Simulation summary

Q: What does DFT (LDA) give for MgPd5Se (P4/mmm, #123)?
A: The density of states within about 0.2 eV of the Fermi level is 0.297 states/eV per atom.

Task: estimate the HISS+SOC result for AsBeHSr (P3m1, #156).
Answer: volume 16 Å³/atom

Q: What does DFT-PBEsol give for AsBa2SnZn2 (P-6m2, #187)?
A: The energy of formation is -0.6 eV/atom.

Q: What does DFT-PBEsol give for L12 GeNi3?
A: The volume is 11 Å³/atom.

Q: What does DFT-PBEsol give for BSeTiZr (R3m, #160)?
A: The bulk modulus is 144 GPa.

Task: estimate the DFT-PBEsol result for Ga6NP5 (Pmm2).
Answer: energy of formation -0.3 eV/atom

Task: estimate the DFT-r2SCAN result for CTiV (P2_1/m, #11).
Answer: density of states within about 0.2 eV of the Fermi level 0.732 states/eV per atom, Drude plasma energy (mean over directions) 3.379 eV and resistivity times mean free path, ρλ (mean over directions) 12.16 10⁻¹⁶ Ω m²

Q: What does DFT-r2SCAN give for Cu2Ga2STe3 (C2, #5)?
A: The lowest optical phonon at the zone centre (negative if imaginary) is 63.30 cm⁻¹.

Q: What does SevenNet-l3i5 (machine-learned potential) give for MnNb2Rh3 (P4/mmm, #123) (remark: not the ground state; doubtful: it relaxed to a cell whose proportions differ from the given one's by over 8%; without LO-TO splitting)?
A: The top optical phonon is 248 cm-1.

Measurements on Cl6Cs2FeNa (Fm-3m) find an optical gap of 2.1 eV (roughly, at room temperature, by optical absorption and photoluminescence, on a single crystal).
Task: estimate the B1WC result for elpasolite Cl6Cs2FeNa ([001], [110] shear strain component = +0.75%).
Answer: calculated band gap 2.7 eV

Task: estimate the r²SCAN+D3(BJ) result for Pt2Se3Te (P3m1, #156) (P = 0.5 GPa) (remark: without LO-TO splitting).
Answer: top optical phonon 222 cm-1

Task: estimate the DFT-r2SCAN result for Mg5O6Zn (P-6m2, #187).
Answer: energy of formation -2.7 eV/atom

Q: What does DFT-r2SCAN give for K2SSe (P6_3mc, #186) (+4.5% biaxial strain parallel to (0001))?
A: The energy relative to the unstrained cell is 17.76 meV/atom and the mean in-plane stress, positive in tension is 1.839 GPa.

Q: What does DFT-PBEsol give for BaCd5 (P6/mmm, #191) (fixed BaAg5 cell)?
A: The resistivity from phonons at 300 K (in the basal plane) is 18.95 μΩ cm, the resistivity from phonons at 300 K (along c) is 11.43 μΩ cm, the electron-phonon coupling constant λ is 0.356 and the electrons' mean free path at 300 K is 10.56 nm.

Task: estimate the DFT-r2SCAN result for CHf3Ta (Pm-3m, #221).
Answer: density 13.34 g/cm³, mean distance to the nearest neighbour 2.432 Å, lattice constant a 4.493 Å and mean distance from the C site to its 6 nearest neighbours 2.246 Å

Task: estimate the PET-OMAD-S (machine-learned potential) result for AgCu8 (I4/mmm) (+2.4% biaxial strain in the (001) plane, other dimensions held).
Answer: lowest optical phonon at the zone centre (negative if imaginary) 57.23 cm⁻¹

Task: estimate the optPBE-vdW result for MgScZr (P3m1).
Answer: density of states within about 0.2 eV of the Fermi level 1.165 states/eV per atom, Drude plasma energy (mean over directions) 2.924 eV, Drude plasma energy (in the basal plane) 3.162 eV, Drude plasma energy (along c) 2.378 eV, resistivity times mean free path, ρλ (mean over directions) 15.79 10⁻¹⁶ Ω m² and resistivity times mean free path, ρλ (in the basal plane) 13.71 10⁻¹⁶ Ω m²

Q: What does DFT-r2SCAN give for O3PbTi (P2_1/m, #11) (+1.5% biaxial strain parallel to (100))?
A: The calculated smallest direct gap is 3.394 eV.

Task: estimate the DFT-r2SCAN result for Ca2F2S (P-3m1, #164) ([0001], [1-100] shear strain component = +4.5%).
Answer: calculated band gap 4.0 eV

Q: What does DFT-PBEsol give for CMoZr2 (P-6m2, #187)?
A: The density of states within about 0.2 eV of the Fermi level is 0.997 states/eV per atom.

Task: estimate the DFT-r2SCAN result for GeHfO4 (Cmmm, #65).
Answer: lattice constant a 6.486 Å, lattice constant b 6.624 Å, lattice constant c 3.044 Å, density 8.001 g/cm³, mean distance to the nearest neighbour 1.932 Å and shortest distance from O to its first shell of neighbours 1.883 Å

Measurements on Ca2Sn (Pnma) find a density of 3.47 g/cm³ (single crystal, 273 K).
Q: What does DFT-r2SCAN give for cubic Ca2Sn (Fm-3m)?
A: The lattice constant a is 7.553 Å, the density is 3.066 g/cm³, the mean distance to the nearest neighbour is 3.270 Å, the shortest distance from Ca to its first shell of neighbours is 3.270 Å and the longest distance from Ca to its first shell of neighbours is 3.270 Å.

Q: What does DFT-PBEsol give for BaO6PbTi2 (Pmm2, #25)?
A: The lowest optical phonon at the zone centre (negative if imaginary) is 59.38 cm⁻¹, the mean lattice thermal conductivity at 300 K is 3.611 W/(m K) and the mean lattice thermal conductivity at 300 K with a single isotope of each element is 3.619 W/(m K).

Q: What does r²SCAN+D3(BJ)-ATM give for AlNaSe3SnTe (P1, #1) (P = 6 GPa)?
A: The calculated smallest direct gap is 2.051 eV.